Calculated properties

Co2IrMo (P4/mmm) | r2SCAN+rVV10 | density of states within about 0.4 eV of the Fermi level: 0.770 states/eV per atom | spin polarisation near the Fermi level: 9.18 % | largest spin moment on one atom: 0.896 μB
Ti2MgO4 spinel (Fd-3m), Ni_Ti, doped with 25% nickel | HSE12 | density of states within about 0.4 eV of the Fermi level: 0.067 states/eV per atom | spin polarisation near the Fermi level: 100 % | net spin moment of the cell: 4 μB | largest spin moment on one atom: 1.756 μB
Y2CoNiB2N2 (P-4m2), Cd substituting for Co, 1 in 4 | OFR2 | density of states within about 0.4 eV of the Fermi level: 0.365 states/eV per atom
Al9Ga14InN15P9 (P31m) | OFR2 | density of states within about 0.4 eV of the Fermi level: 0.066 states/eV per atom
CoNi (R-3m) | r2SCAN+rVV10 | density of states within about 0.4 eV of the Fermi level: 0.996 states/eV per atom | spin polarisation near the Fermi level: -72.99 % | largest spin moment on one atom: 1.909 μB [experimental value: CoNi (alloy, Fm-3m): ordered moment = 1.8 μB (for Co, neutron diffuse scattering)]
GaMg (P-1) | HSE06 hybrid DFT | density of states within about 0.4 eV of the Fermi level: 0.267 states/eV per atom
Pd3SeSTe4 (Cm), Sb_Te (site 1 of 4), 1 out of 12 | HSE06 hybrid DFT | density of states within about 0.4 eV of the Fermi level: 0.330 states/eV per atom
In4AgNi (P4/mmm), Ni_Ag[0], supercell of 24 atoms | DFT-LDA | density of states within about 0.4 eV of the Fermi level: 0.440 states/eV per atom
TiPtSTe3 (P3m1) | rVV10 | density of states within about 0.4 eV of the Fermi level: 0.674 states/eV per atom | spin polarisation near the Fermi level: 19.23 % | largest spin moment on one atom: 0.222 μB
GaCu3Mg2 (P63/mmc), Hg_Ga, 1 out of 6 | r2SCAN+SOC | density of states within about 0.4 eV of the Fermi level: 0.277 states/eV per atom
Cu16Au15V (I4/mmm) | HISS | density of states within about 0.4 eV of the Fermi level: 0.224 states/eV per atom | spin polarisation near the Fermi level: 0.15 % | largest spin moment on one atom: 2.608 μB
Mo4WTa3 (P4/mmm), Vac_Ta[0] (site 1 of 2), supercell of 32 atoms | r2SCAN meta-GGA | density of states within about 0.4 eV of the Fermi level: 0.640 states/eV per atom
CdCu3Fe4O12 (Im-3), Cu_Fe[0], supercell of 40 atoms | DFT (PBEsol) | density of states within about 0.4 eV of the Fermi level: 0.488 states/eV per atom | spin polarisation near the Fermi level: -23.20 % | net spin moment of the cell: 16.09 μB | largest spin moment on one atom: 1.900 μB
Ga6PSb5 (Pm), neutral Sb vacancy (site 2 of 5), 24-atom cell | r2SCAN+D3(BJ)-ATM | density of states within about 0.4 eV of the Fermi level: 0.114 states/eV per atom
Ca2YCu9 (C2/m), neutral Ca vacancy, 36-atom cell | HSE06 hybrid DFT | density of states within about 0.4 eV of the Fermi level: 0.340 states/eV per atom
Al3Ni (Pmmm), Ni_Al[0] (next to 10 Al and 2 Ni), supercell of 32 atoms | DFT (PBEsol) | density of states within about 0.4 eV of the Fermi level: 0.384 states/eV per atom
r-Al2Ti | DFT-LDA | density of states within about 0.4 eV of the Fermi level: 0.462 states/eV per atom
Zr6NO (P-31c) | SOGGA | density of states within about 0.4 eV of the Fermi level: 0.709 states/eV per atom
Ru2ZrBa3O9 (P63/mmc), W_Ru, 1 out of 4 | BEEF-vdW | density of states within about 0.4 eV of the Fermi level: 0.361 states/eV per atom
Cr3GeC (Cmcm), Ga_Ge, 1 out of 6 | HSEsol | density of states within about 0.4 eV of the Fermi level: 0.277 states/eV per atom | spin polarisation near the Fermi level: -32.15 % | largest spin moment on one atom: 1.901 μB
Sn2ZrHf2Se10 (P-1), Vac_Sn[0], supercell of 30 atoms | r2SCAN+D3(BJ) | density of states within about 0.4 eV of the Fermi level: 0.404 states/eV per atom
Al5IrHf (P4/mmm), Ta_Hf, 1 out of 4 | DFT (PBEsol) | density of states within about 0.4 eV of the Fermi level: 0.379 states/eV per atom
ZrCo2Si2 (I4/mmm), Mo_Co, 1 out of 10 | HISS | density of states within about 0.4 eV of the Fermi level: 0.310 states/eV per atom
AlB2-type ZrB2, Cu_Zr, doped with 25% copper | DFT (PBEsol) | density of states within about 0.4 eV of the Fermi level: 0.250 states/eV per atom
Ir12TiHf3 (P4/mmm), Vac_Ir[0] (site 4 of 5), supercell of 32 atoms | r2SCAN meta-GGA | density of states within about 0.4 eV of the Fermi level: 0.760 states/eV per atom
CrMo2NbN4 (P3m1), Sb_Nb, 1 out of 4 | r2SCAN meta-GGA | density of states within about 0.4 eV of the Fermi level: 0.451 states/eV per atom
Al3MoW2N6 (P3m1), Vac_N[0] (site 2 of 6), supercell of 48 atoms | r2SCAN meta-GGA | density of states within about 0.4 eV of the Fermi level: 0.273 states/eV per atom | spin polarisation near the Fermi level: -20.97 % | largest spin moment on one atom: 0.377 μB
InScSe2 (R3m) | DFT (PBEsol) | density of states within about 0.4 eV of the Fermi level: 0.143 states/eV per atom
MgY2In9 (P4/mmm), neutral Y-on-In antisite (site 1 of 4), 24-atom cell | HSE12s | density of states within about 0.4 eV of the Fermi level: 0.431 states/eV per atom
GaY8Se4S3 (R-3m), I_Se (site 2 of 2), doped with 6.25% iodine | r2SCAN+D3(BJ) | density of states within about 0.4 eV of the Fermi level: 0.374 states/eV per atom
GaNiCoSc (F-43m) | HISS | density of states within about 0.4 eV of the Fermi level: 0.277 states/eV per atom | spin polarisation near the Fermi level: 29.48 % | largest spin moment on one atom: 1.646 μB
Ti2Hf3Sb3 (P63/mcm), Hf_Ti[0], supercell of 32 atoms | r2SCAN+SOC | density of states within about 0.4 eV of the Fermi level: 0.744 states/eV per atom